Computed values

crystal	space group	experiment	theory	cell volume per atom [Å^3/atom]
BiBr2F	Immm	-	r²SCAN+rVV10	29.5
Tm5Pt3	P63/mcm	-	r2SCAN	22.5
Ti2Be3Zn	P63/mmc	-	r2SCAN	12.0
NaCl-type thulium nitride	-	volume 13.90 Å³/atom (diffraction)	r2SCAN	13.7
monoclinic copper germanium sulfide	-	-	HSE06+D3	17.8
calcium nitride fluoride	I41/amd	-	HSE06	15.5
Sc3GaN2	P63/mmc	-	r²SCAN+rVV10	14.2
NbSe	P-6m2	-	r²SCAN+rVV10	17.7